Computed values

At the WC level, Lu₂SSe₂ [Immm, orthorhombic] shows a computed bandgap energy of 0.60 eV. At the hybrid DFT (HSE06) level, IrAuS₄ [P2/m, monoclinic] shows an a of 4.534 Å, a lattice constant b of 3.551 Å, a c of 7.023 Å, a crystallographic density D_x of 7.601 g/cc, an average nearest-neighbor distance ⟨d_NN⟩ of 2.279 Å and a lattice angle β of the conventional cell of 91.11 degrees. At the DFT (PBEsol) level, Sc3Ga [I4/mmm] shows a density of electronic states g(E) within roughly 0.2 eV on either side of the Fermi level of 1.215 states/eV per atom, a mean magnitude of the group velocity on the Fermi surface of 1.812 10⁵ m/s and a ΔE (vs. P63/mmc phase) of 51.68 meV atom⁻¹. At the WC level, Zr₆In₂N [P4/mmm, tetragonal] ([110] axis strained by +1%, remaining dimensions unchanged) shows a density of electronic states g(E) within roughly 0.2 eV on either side of the Fermi level of 1.028 states/eV per atom. At the DFT (r2SCAN) level, RuGe₃O₈ [Immm, orthorhombic] shows a volume of 9.7 A^3/atom. According to DFT (r2SCAN), Zr₄GaB [P4/mcc, tetragonal] (with the lattice vectors of Ta₄GaB) has an average nearest-neighbor distance ⟨d_NN⟩ of 2.496 Å and an average distance from the Zr site to its 2 nearest neighbors of 2.496 Å. At the hybrid DFT (HSE06) level, Ruddlesden-Popper Ba₂SnO₄ [I4/mmm, tetragonal] (+1% uniaxial deformation along [110]) shows an average strain perpendicular to the loading direction of -0.216 %. According to MACE-MPA-0 (machine-learned potential), CaAuCdGe₂ [I4̄m2, tetragonal] has a volume of 21.7 A^3/atom. At the DFT (PBEsol) level, La3Tl [Pm-3m] shows a crystallographic density D_x of 8.404 g/cc, an average nearest-neighbor distance ⟨d_NN⟩ of 3.514 Å, an a of 4.969 Å and an average distance from the La site to its 12 nearest neighbors of 3.514 Å. When La3Tl (Pm-3m) is measured, a = 5.06 Å (diffraction). According to BEEF-vdW, ordered LuW₀.₅Mo₀.₅ [P4mm, tetragonal] has a ΔH_f of 0.16 eV/atom. According to DFT (PBEsol), stannite-type Cu₂ZnSiTe₄ (+1.6% biaxial strain parallel to (001)) has a volume of 26.3 A^3/atom. According to DFT (LDA), KLiHgAs [R3m, rhombohedral] has a ΔH_f of -0.36 eV/atom.